First-principles data

## C2 N2 Te1 (space group Cmce, orthorhombic)
HSE06+D3 results
computed minimum direct band gap: 4.254 eV
direction-averaged hole mass m_h (harmonic mean): 1.264 m0

## MgZrSc₅Sn intermetallic (space group Amm2, orthorhombic)
HSE results
ΔH_f: -0.21 eV atom⁻¹

## AgBiSiSe4 (space group I-4)
r²SCAN-L results
conduction-band effective mass: 0.53 m0

## titanium aluminum nitride Ti₄AlN₃ (space group P6₃/mmc, hexagonal)
GGA-PBEsol results
average volume per atom: 11.1 Å³/atom
measured: volume = 11.33 Å³/atom (diffraction)

## strontium platinum cobalt silicide Sr₂PtCoSi₂ (space group P-4m2, tetragonal)
MACE-MPA-0 (machine-learned potential) results
remark: doubtful: it relaxed to a cell whose proportions differ from the given one's by over 8%
average volume per atom: 23.6 Å³/atom

## YSeF (space group P63/mmc)
HSE results
D_calc: 4.840 g/cc
mean NN distance: 2.595 angstrom
unit cell dimension a: 4.080 angstrom
c-axis length: 17.79 angstrom
⟨d⟩ from the Se site to its 4 NNs: 2.844 angstrom

## C1 Cl2 N2 Sr2 (space group P-3m1, trigonal)
PET-MAD-S 1.6 (machine-learned potential) results
second-order elastic constant C44: 6.32 GPa
ν_VRH: 0.305
longitudinal wave velocity of the polycrystalline aggregate: 3.508 km s⁻¹
isotropic aggregate V_S: 1.857 km s⁻¹
Debye temperature Θ_D from the average sound velocity: 215.9 K

## Cu4 Ge1 Mg2 S6 Se2 Si1 (space group Cm, monoclinic), at 15 gigapascals
GGA-PBEsol results
computed band gap: 0.87 eV